| Compound | Space group | Method | Shear modulus [GPa] | Elastic modulus [GPa] | lab value |
|---|---|---|---|---|---|
| Y4HfN5 | C2/m, No. 12 | DFT (r2SCAN) | 142 | 339 | - |
| Cu23Ag17 | P1, No. 1 | DFT (r2SCAN) | 30 | 83 | - |
| TiMnFe4 | P3m1, No. 156 | DFT (r2SCAN) | 51 | 131 | - |
| VCo4Ga3 | I4/mmm | DFT (r2SCAN) | 90 | 232 | - |
| Tm2Co2Al | Immm, No. 71 | DFT (r2SCAN) | 37 | 99 | - |
| ordered InSb0.125As0.875 | F-43m, No. 216 | r2SCAN+rVV10 | 27 | 71 | - |
| Nb5Sn | C2/m, No. 12 | DFT (r2SCAN) | 58 | 156 | - |
| YMgIn2 | I-42m, No. 121 | DFT (r2SCAN) | 12 | 33 | - |
| ordered Bi2Se1.5S1.5 | R3m, No. 160 | r2SCAN+rVV10 | 21 | 53 | - |
| Hf3SnO8 | P1, No. 1 | DFT (r2SCAN) | 91 | 239 | - |
| Y2Hf2N3 | R-3m, No. 166 | DFT (r2SCAN) | 128 | 310 | - |
| ScTiAs | P4/nmm, No. 129 | DFT (r2SCAN) | 69 | 172 | - |
| ThCo2As2 | P4/nmm, No. 129 | DFT (r2SCAN) | 81 | 208 | - |
| TiZn | P4/mmm, No. 123 | DFT (r2SCAN) | 66 | 167 | - |
| ZrPtGa | P-62c, No. 190 | DFT (r2SCAN) | 82 | 211 | - |
| Mg3ZnTe4 | P-43m | DFT (r2SCAN) | 16 | 41 | - |
| chalcopyrite GaSb0.5As0.5 | - | r2SCAN+rVV10 | 41 | 101 | - |
| Zr2SnC MAX phase | - | r2SCAN+rVV10 | 89 | 220 | Young's modulus 178 GPa |
| BaSc2Te4 | Pnma, No. 62 | DFT (r2SCAN) | 26 | 65 | - |
| BaWN3 | P21/c | DFT (r2SCAN) | 34 | 87 | - |
| delta-TaN | Fm-3m, No. 225 | DFT (r2SCAN) | 120 | 324 | TaN (ε, P-62m): Young's modulus 575.65 GPa (293 K) |
| AsTeSe2 | P1 | r2SCAN+D4 | 4 | 11 | - |
| ZrNb3C4 | Pm-3m, No. 221 | DFT (r2SCAN) | 207 | 502 | - |
| ZnIn2SnO6 | R3, No. 146 | DFT (r2SCAN) | 62 | 166 | - |
| Ba3Ga4O9 | P-1, No. 2 | DFT (r2SCAN) | 27 | 72 | - |
| YCu2Ge2 | I4/mmm, No. 139 | DFT (r2SCAN) | 61 | 155 | - |
| CuNbTe2 | P63mc, No. 186 | DFT (r2SCAN) | 38 | 98 | - |
| B2 RhGa | - | DFT (r2SCAN) | 77 | 206 | - |
| SrNi5P2 | Immm, No. 71 | DFT (r2SCAN) | 62 | 160 | - |
| YO | Fm-3m, No. 225 | DFT (r2SCAN) | 90 | 225 | - |
| hcp Zr | - | DFT (r2SCAN) | 41 | 108 | shear modulus 33 GPa (hexagonal), Young's modulus 99 GPa (α (hcp)) |
| ZnAs | Pbca, No. 61 | DFT (r2SCAN) | 44 | 111 | - |